Simulation summary

## WMo₃ (No. 71)
LDA results
average DOS within approximately ±0.2 eV of the Fermi level: 0.573 states/eV per atom
avg. Fermi velocity v_F: 7.275 10⁵ m/s

## Mn2PdNi, (110) film, about 8 Å thick (on the ordered crystal's own axes)
PBE results
electron work function: 4.5 eV

## SnGe3Si2N8 (Pm), neutral N vacancy (site 2 of 8), 28-atom cell
PBEsol results
remark: doubtful: the moment doesn't fit the electron count, so bands are partly filled on this k-mesh
cell spin magnetic moment: 0.624 Bohr magnetons
maximum site-projected spin moment: 0.169 Bohr magnetons

## zinc-blende MgO, Hᵢ×, 32-atom host supercell, O-rich regime
PBE+D3(BJ) results
remark: doubtful: it includes the strain energy of another functional's geometry
energy of formation: 2.6 eV

## ZnGeO₃ ilmenite, (112̄0)-oriented surface, 7.5 Å thick layer
r2SCAN+D3(BJ) results
ionisation energy: 7.5 eV

## HfO2 (P42/nmc)
r2SCAN results
cell volume per atom: 11 Å³/atom
observed: HfO2 (P21/c): volume = 11.53 Å³/atom (diffraction)

## Pb2SnTiO6 (I4/m), (100) surface, 5.7 Å film
PBE results
EA: 2.1 eV

## zinc-blende AlP (F-43m), (110) surface, 9.7 Å film
PBEsol results
ionisation energy: 5.7 eV

## SnSiC₂ (No. 115)
SevenNet-0 (machine-learned potential) results
cell volume per atom: 13 Å³/atom

## In₃Ga₃B₂N₈ (No. 8)
PBE results
mass per unit volume: 5.873 g/cm^3
average nearest-neighbor distance: 1.816 Å
lattice constant a: 21.48 Å
lattice parameter b: 3.008 Å
cell parameter along the c axis: 6.106 Å
lattice parameter β (conventional cell): 99.73 degrees

## YScAl₄N₆ (No. 8), Ge_{N} (site 2 of 4), sublattice concentration 1/18
RPBE results
remark: doubtful: it includes the strain energy of another functional's geometry
substitution energy: 6.0 eV

## Si4Ge3Sn (P1), Sb substituting for Sn, 1 in 4
r2SCAN results
substitution energy: 0.6 eV

## ZrTaC₂ (No. 123)
r2SCAN+D3(BJ)-ATM results
remark: doubtful
average DOS within approximately ±0.4 eV of the Fermi level: 0.269 states/eV per atom
ΔH_mix relative to ZrC (Fm3̄m) and TaC (Fm3̄m): -0.611 meV/atom

## beta-Ga₂O₃, (001)-oriented surface, 16.8 Å thick layer
r2SCAN results
EA: 5.2 eV
observed: Ga2O3 (C2/m): electron affinity = 4 eV

## Cd₃S₂Se (No. 156)
GLLB-SC results
calculated widest band gap in the vicinity of the Fermi level: 1.624 eV
calculated energy gap between occupied and unoccupied states: 1.624 eV

## Janus SnSSe (P3m1), sheet, 2 layers
PBE+D3(BJ) results
remark: doubtful
EA: 5.0 eV

## TaNbO5 (C2/m), neutral Nb-on-Ta antisite, 28-atom cell, from the pure elements
PET-OMat-S (machine-learned potential) results
energy of formation: 1.2 eV

## Hf₂TaWC₃ (No. 160)
PBE results
lattice constant a: 3.184 Å
cell parameter along the c axis: 30.82 Å

## MgZn₃S₄ (No. 31)
HSE06@PBE results
calculated lowest direct bandgap: 3.661 eV
observed: Zn0.75Mg0.25S (alloy, P63mc): band gap = 3.95 eV (film, 300 K, optical transmission)

## NaLaAg2Zn2 (Cm)
PBEsol results
lattice constant a: 10.40 Å
lattice parameter b: 4.668 Å
cell parameter along the c axis: 7.244 Å
mass per unit volume: 6.601 g/cm^3
average nearest-neighbor distance: 2.770 Å
lattice parameter β (conventional cell): 133.3 degrees

## WGeSi (No. 107), Sn_{Ge}, sublattice concentration 1/9
AM05 results
remark: doubtful: it includes the strain energy of another functional's geometry
substitution energy: 1.2 eV

## CoNi₂Al₃ (No. 11)
PBEsol results
cell volume per atom: 12 Å³/atom

## TiV₃O₈ (No. 10)
PBE+U results
average DOS within approximately ±0.4 eV of the Fermi level: 0.032 states/eV per atom
spin polarization ratio near the Fermi energy: 96.33 %
maximum site-projected spin moment: 1.049 Bohr magnetons

## HfWTi₂O₈ (No. 35), Bi_{Ti} (site 2 of 2), sublattice concentration 1/4
PBE results
average DOS within approximately ±0.4 eV of the Fermi level: 0.319 states/eV per atom
spin polarization ratio near the Fermi energy: 47.41 %
cell spin magnetic moment: 2.949 Bohr magnetons
maximum site-projected spin moment: 0.486 Bohr magnetons